First-principles data

crystal, symmetry, case, functional, remark, result, lab value
Sr2HfPtO6, Fm-3m, at 10 GPa, DD-r2SCANH, -, theoretical Eg (direct) 4.300 eV, -
SbTaO4, "Cmc2_1, no. 36", -, B3LYP, -, theoretical energy gap 4.18 eV, "SbTaO4 (Pna21): band gap = 3.7 eV (powder, diffuse reflectance)"
Ga3Sr3Si2SbO14, "P321, no. 150", -, SevenNet-0 (machine-learned potential), -, C44 45.77 GPa; Voigt-Reuss-Hill Poisson ratio ν_VRH 0.308; aggregate compressional wave velocity VP 5.779 km s⁻¹; polycrystalline transverse sound velocity 3.041 km s⁻¹; elastic Debye temperature θD 423.8 K, -
La2Si2O7, "P2_1, no. 4", -, r2SCAN+D3(BJ), -, effective mass of electrons 1.31 m_0, -
In2PSb, P-4m2, -, DFT (LDA), -, atomic volume 23.2 Å^3/atom, -
Ruddlesden-Popper Zn2K3F7, -, -, DFT (r2SCAN), -, onset of the high-absorption region (α ≥ 10/μm) 7.002 eV; R at 589 nm 3.598 %; optical constant n at 589 nm 1.468; 589 nm extinction coefficient 0.000; optical constant n at 193 nm 1.676; 193 nm extinction coefficient 0.013, -
C2H7N3O2, "P-1, no. 2", "(010) biaxial strain, ε = -2.4%", HSE06+D3, -, a 4.162 Å; unit-cell edge length b 6.380 Å; c lattice constant 8.285 Å; ρ 1.649 g cm⁻³; ⟨dNN⟩ 1.125 Å; shortest C–neighbor distance in the first coordination shell 1.088 Å, "C2H7N3O2 (P-1): a = 4.345, b = 6.295, c = 8.543 Å (single crystal, 293 K, single-crystal X-ray diffraction, on the paper's own axes)"
Ir2MgC6, "Cmmm, no. 65", -, DFT-PBEsol, -, density of states within about 0.4 eV of the Fermi energy 0.588 states/eV per atom, -
Pb2RuMnGd, "I-4m2, no. 119", -, PET-OMat-S (machine-learned potential), without LO-TO splitting, highest optical phonon frequency at Γ 195 cm^-1, -
MgHg3S2Se2, "Cmm2, no. 35", -, DFT-PBEsol, -, atomic volume 26.4 Å^3/atom, -
Ni6Pd5Mn, "Pmm2, no. 25", -, MACE-MPA-0 (machine-learned potential), -, atomic volume 13.2 Å^3/atom, -
Al2Au3La, "P6/mmm, no. 191", -, vdW-DF-cx, -, bulk modulus 111 GPa, -
WRh2Al3, P4/mmm, -, PET-OMat-S (machine-learned potential), -, C44 114.8 GPa; Voigt-Reuss-Hill Poisson ratio ν_VRH 0.319; aggregate compressional wave velocity VP 5.639 km s⁻¹; polycrystalline transverse sound velocity 2.907 km s⁻¹; elastic Debye temperature θD 400.7 K, -
IrRu2O6, "P-3m1, no. 164", -, hybrid DFT (HSE06), -, density of states within about 0.2 eV of the Fermi energy 0.217 states/eV per atom, -
Co3Mo2Si4, "Imm2, no. 44", -, MACE-MPA-0 (machine-learned potential), -, bulk modulus 201 GPa, -
Ag2SnWO6, R3, -, hybrid DFT (HSE06), -, formation energy per atom -1.34 eV per atom, -